Calculated properties

crystal, space group, case, measured, functional, remark, result
(11-20)-oriented Be2CaP2 surface, "P-3m1, #164", 9.3 Å thick layer, -, r2SCAN, -, electron affinity χ 2.71 eV
(010)-oriented HgCu2SiSSe3 surface, "Cm, #8", 4.0 Å thick layer, -, PBEsol, -, calculated band-gap energy 1.10 eV
Al4Cu3Ni, "Cmmm, #65", -, -, PBEsol, -, volume 12.6 Å3/atom
Cu3AsS4, "P-43m, #215", "Cu-site Ag (Ag_Cu), substituted fraction x = 1/12", -, r2SCAN, -, "lattice parameter a 5.290 Å; ⟨dNN⟩ (dopant site, 4-fold coordination) 2.481 Å; relative variation of the volume per atom 1.928 %"
Zn2SrRb2SeS3, "Cm, #8", -, -, evGW0@r2SCAN, -, calculated band-gap energy 3.93 eV
(100)-oriented ordered InAs0.2Sb0.8 surface, "I-4, #82", 10.2 Å thick layer, -, r2SCAN+D4, "doubtful: the cells may differ in a second way, such as a distortion that only some of them made, so their differences needn't come from the stated change", E_vac − E_VBM 4.92 eV
HfZr2N, Cmc21, -, -, MACE-MPA-0 (machine-learned potential), -, Voigt–Reuss–Hill shear modulus 56.53 GPa; aggregate Young's modulus Y (VRH) 149.2 GPa; ν (Hill average) 0.319; longitudinal acoustic velocity (polycrystalline average) 4.955 km s⁻¹; isotropic aggregate VS 2.553 km s⁻¹; Debye temperature (elastic) 325.1 K
(100)-oriented zircon-type gadolinium orthovanadate surface, -, 7.2 Å thick layer, -, r2SCAN, -, largest on-site spin moment 6.919 μB
(110)-oriented NbTi8 surface, "I4/mmm, #139", 18.4 Å thick layer, -, vdW-DF3-opt1, -, electronic DOS in a window of about ±0.2 eV centered on the Fermi energy 1.851 states/eV per atom
TiTaNbRh, P4mm, -, -, LDA, -, electronic DOS in a window of about ±0.2 eV centered on the Fermi energy 0.710 states/eV per atom; average electron speed at the Fermi level 3.816 10⁵ m/s
KBa4Bi3O, Fmmm, -, -, PBEsol, -, lattice parameter a 12.62 Å; unit cell dimension b 12.63 Å; lattice parameter c 16.59 Å
SnNiFeO4, "Imma, #74", "neutral Fe monovacancy (V_Fe), 28-site supercell, all Δμ = 0 relative to the elemental phases", -, PBEsol, -, energy of formation 0.11 eV
(100)-oriented silver aluminum disulfide surface, "Pna21, #33", 6.6 Å thick layer, "bulk AgAlS2 (chalcopyrite, I-42d): band gap = 3.13 eV", optB88-vdW, -, calculated smallest direct gap 2.166 eV
IrSr3LiO6, "R-3c, #167", -, -, HSE06, -, largest on-site spin moment 1.047 μB
PtHfSe3Te, "Cm, #8", "isolated sheet, layer count 1", -, HSE06+D3(BJ), doubtful: it includes the strain energy of another functional's geometry, formation energy from the elements -0.67 eV atom⁻¹
(100)-oriented Ni2FeNb surface, "I4/mmm, #139", 5.4 Å thick layer, -, PBEsol, -, average nearest-neighbor distance 2.483 Å; slab thickness between the outermost nuclei 3.732 Å; shortest interatomic distance 2.446 Å
cerium monoxide, "Fm-3m, #225", "neutral O monovacancy (V_O), supercell size: 32 atoms, chemical potential limit: Ce-rich", -, OFR2, doubtful: it includes the strain energy of another functional's geometry, energy of formation 0.92 eV
Sn3HfS8, "Pm, #6", "Sn-site Nb (Nb_Sn) (site 2 of 3), substituted fraction x = 1/6", -, r2SCAN+D3(BJ), -, ΔE_sub -1.91 eV
Ag4Cu, C2/c, "(110) surface, 8.7 Å film", -, r2SCAN, -, WF 4.21 eV
(001)-oriented NiPd4Fe4 surface, "I4/mmm, #139", 5.4 Å thick layer, -, PBEsol, -, electronic DOS in a window of about ±0.2 eV centered on the Fermi energy 1.107 states/eV per atom; spin polarization near the Fermi level -64.12 %; largest on-site spin moment 3.030 μB
ordered Sn0.375Si0.625, "I-42m, #121", "Sn-site Bi (Bi_Sn) (site 2 of 2), substituted fraction x = 1/15", -, r2SCAN, doubtful, ΔE_sub 1.14 eV
Tl2Li5, "R-3m, #166", -, -, r2SCAN+rVV10, -, electronic DOS in a window of about ±0.4 eV centered on the Fermi energy 0.334 states/eV per atom
silver orthothiophosphate, "Pmn21, #31", "S-site I (I_S) (site 2 of 3), substituted fraction x = 1/16", -, r2SCAN+rVV10, -, ΔE_sub 0.90 eV
UNi2, P63/mmc, "(10-10) surface, 12.6 Å film", -, PBEsol, -, WF 3.62 eV
ordered Ga0.75Al0.25As0.5Sb0.5, "Pm, #6", "neutral Al-on-Sb antisite defect (Al_Sb) (next to 4 Ga), 32-site supercell, all Δμ = 0 relative to the elemental phases", -, LDA, doubtful: it includes the strain energy of another functional's geometry, energy of formation 1.54 eV
Ca2BaAs2O8, "R-3, #148", "neutral As monovacancy (V_As), 26 atoms/cell", -, DD-RSH-CAM, "doubtful: the cell, or its vacuum, may be too small for this result", calculated largest energy gap near the Fermi level 5.894 eV; calculated HOMO-LUMO gap 5.894 eV; largest on-site spin moment 0.683 μB
CdI2-type silicon(IV) sulfide, "P-3m1, #164", "Si-site Au (Au_Si), substituted fraction x = 1/9", -, rev-vdW-DF2, -, ΔE_sub 2.50 eV
ZrO2, C2/m, -, ZrO2 (P21/c): volume = 11.74 Å³/atom (diffraction), PBEsol, -, volume 14.7 Å3/atom
A15 PtV3, "Pm-3n, #223", "vanadium-site Co (Co_V), substituted fraction x = 1/24", -, HSEsol, -, electronic DOS in a window of about ±0.4 eV centered on the Fermi energy 0.755 states/eV per atom
VTa3N4, "P-6m2, #187", "neutral vanadium-on-Ta antisite defect (site 2 of 2), 32 atoms/cell", -, HISS, -, calculated HOMO-LUMO gap 0.000 eV
ordered Ag3In0.25Al0.75, "P4/mmm, #123", "neutral N interstitial defect (N_i), 32-site supercell, all Δμ = 0 relative to the elemental phases", -, PBEsol, -, energy of formation 1.17 eV
ZnScY2, "P4mm, #99", -, -, LDA, doubtful: it includes the strain energy of another functional's geometry, formation energy from the elements -0.12 eV atom⁻¹